First-principles data

PBE predicts that CZTSe (Ama2) has a computed bandgap of 0.00 eV. Experimentally, Cu2ZnSnSe4 (tetragonal (kesterite or stannite), I-4) has a band gap of 0.93 eV (300 K, spectroscopic ellipsometry).
PBE0@PBE predicts that SnGeSi2O8 (Immm) (+2% uniaxial strain along [100], other dimensions held) has a computed bandgap of 4.93 eV.
PBE gives germanium dioxide (I$\bar{4}$m2) (-1% (100) biaxial strain) a computed bandgap of 3.42 eV. As measured, unstrained GeO2 (rutile, P42/mnm) has a band gap of 4.68 eV (10 K, optical absorption).
LDA predicts that In$_7$GaTe$_4$Se$_4$ (Pm) (remark: doubtful: the gap is so narrow that the bands may be crossed or inverted) has a computed bandgap of 0.06 eV.